Zn2SeTe (I-42d) was studied in GGA-PBEsol, where its compression modulus equals 57 GPa.
intermetallic NiPdZn10 (Imm2) was studied in r²SCAN, where its compression modulus equals 118 GPa.
Within GGA-PBEsol, the magnesium cadmium telluride MgCdTe2 (I-42d) is found to have a compression modulus of 39 GPa.
Within PET-MAD-S 1.6 (machine-learned potential), AgLi3Sr4Te4F4 (I-42m) is found to have a compression modulus of 45 GPa.
the zinc bismuth fluoride ZnBi2F8 (C2/m) was studied in GGA-PBEsol, where its compression modulus equals 68 GPa.
intermetallic Ni4Au2Cu2Ag (Cm) was studied in EAM (force field), where its compression modulus equals 118 GPa.
the hafnium aluminum carbide Hf4AlC3 (P6_3/mmc) was studied in GGA-PBEsol, where its compression modulus equals 178 GPa.
Within r²SCAN+rVV10, Sn2W2Te5S3 (P1) is found to have a compression modulus of 26 GPa.
Within r²SCAN, intermetallic Cs2MgSn (Cmcm) is found to have a compression modulus of 12 GPa.
Within GGA-PBEsol, the hafnium tantalum gallium silicide Hf4Ta4Ga3Si (P2) is found to have a compression modulus of 170 GPa.
the hafnium titanium nitride Hf2Ti5N7 (R-3m) was studied in PET-MAD-S 1.6 (machine-learned potential), where its compression modulus equals 246 GPa.
Within PET-OMat-S (machine-learned potential), IrCo5Al6 (Cmmm) is found to have a compression modulus of 182 GPa.
Within MACE-MPA-0 (machine-learned potential), Y2Cu2GeSn (P3m1) is found to have a compression modulus of 83 GPa.
Within PET-MAD-S 1.6 (machine-learned potential), W3GeSi5 (I4mm) is found to have a compression modulus of 197 GPa.
Within GGA-PBEsol, Sc5SiSeS3 (Cm) is found to have a compression modulus of 98 GPa.
Within GGA-PBEsol, the scandium ruthenium germanide Sc6RuGe2 (P-62m) is found to have a compression modulus of 90 GPa.
Within EAM (force field), intermetallic W2Mo9 (C2/m) is found to have a compression modulus of 283 GPa.
the cesium potassium cadmium arsenide Cs2K2CdAs2 (R-3m) was studied in SevenNet-l3i5 (machine-learned potential), where its compression modulus equals 13 GPa.
Within GGA-PBEsol, calcium fluoride (CaF2) (P4_2/mnm) is found to have a compression modulus of 69 GPa. When CaF2 (Fm-3m) is measured, the bulk modulus is 82.71 GPa (single crystal).
Li2YO6I (R-3) was studied in GGA-PBEsol, where its compression modulus equals 111 GPa.
the palladium gold telluride Pd2AuTe6 (P-31m) was studied in PET-OMAD-S (machine-learned potential), where its compression modulus equals 73 GPa.
Within MACE-MPA-0 (machine-learned potential), CaVAs2O8 (C2/m) is found to have a compression modulus of 62 GPa.
Within PET-MAD-S 1.6 (machine-learned potential), BSi2As (I-42d) is found to have a compression modulus of 107 GPa.
intermetallic Zr2V3Ir (R-3m) was studied in PET-MAD-S 1.6 (machine-learned potential), where its compression modulus equals 136 GPa.
YAlO3 (Pnma) was studied in HSE, where its compression modulus equals 210 GPa. As measured, YAlO3 (Pnma) has a bulk modulus of 204 GPa (room-temperature measured value quoted from Poirier).
the zinc copper gallium sulfide Zn2CuGaS4 (I-42m) was studied in PET-MAD-S 1.6+D3(BJ) (machine-learned potential), where its compression modulus equals 79 GPa.
Within MACE-MPA-0 (machine-learned potential), the chromium manganese carbide CrMn2C (Cmcm) is found to have a compression modulus of 211 GPa.
the sodium magnesium aluminum selenide NaMg2AlSe4 (I-42m) was studied in vdW-DF2, where its compression modulus equals 39 GPa.
In2TeSe (P-6m2) was studied in SevenNet-0+D3(BJ) (machine-learned potential), where its compression modulus equals 28 GPa.
intermetallic Fe4Co3 (I4/mmm) was studied in PET-OMat-S (machine-learned potential), where its compression modulus equals 177 GPa.
Within GGA-PBEsol, the zirconium niobium aluminum carbide ZrNb3Al2C2 (P3m1) is found to have a compression modulus of 168 GPa.
the strontium zirconium oxide Sr6ZrO8 (Fm-3m) was studied in vdW-DF2, where its compression modulus equals 82 GPa.